Calculated properties

r²SCAN run on monoclinic Zn₈Ti₃SnO₁₆ (Pm) finished: cell volume per atom = 11.0 Å3/atom
HSE06+D3 run on tetragonal SnBrF (P4/nmm) finished: cell volume per atom = 20.8 Å3/atom
r²SCAN run on hexagonal SrCoP (P6₃/mmc) finished: cell volume per atom = 20.7 Å3/atom
PBE+D3 run on NaBiBr2F2 (Pmma) finished: cell volume per atom = 20.1 Å3/atom
r²SCAN+rVV10 run on trigonal Sr₂Ni₅Si₃ (P3̄m1) finished: cell volume per atom = 16.6 Å3/atom
r²SCAN run on hexagonal Li₆BeGeSi (P6̄m2) finished: cell volume per atom = 13.5 Å3/atom
r²SCAN run on NaGeNbO5 (Cc) finished: cell volume per atom = 12.9 Å3/atom [experimental value: NaGeNbO5 (P21/c): volume = 12.87 Å³/atom (diffraction)]
r²SCAN+rVV10 run on tetragonal KNa₅Te₃ (I4̄m2) finished: cell volume per atom = 33.8 Å3/atom
r²SCAN+rVV10 run on TlSe-type thallium indium sulfide (I4/mcm) finished: cell volume per atom = 25.3 Å3/atom [experimental value: TlInS2 (P63/mmc): volume = 23.43 Å³/atom (diffraction)]
r²SCAN run on Bi12SnO20 (I23) finished: cell volume per atom = 16.4 Å3/atom
r²SCAN run on trigonal LaGaWO₆ (P312) finished: cell volume per atom = 13.2 Å3/atom
r²SCAN run on BaSmCuFeO5 (P4mm) finished: cell volume per atom = 13.1 Å3/atom
rev-vdW-DF2 run on SnClF (Pnma) finished: cell volume per atom = 22.4 Å3/atom [experimental value: volume = 22.59 Å³/atom (diffraction)]
r²SCAN run on tetragonal Ca₂Pd₂Ge (P4/mbm) finished: cell volume per atom = 20.9 Å3/atom
r²SCAN+rVV10 run on hexagonal PbNbSe₂ (P6₃/mmc) finished: cell volume per atom = 24.2 Å3/atom
r²SCAN+rVV10 run on orthorhombic Re₃SnAs₃P₃ (Fmm2) finished: cell volume per atom = 16.2 Å3/atom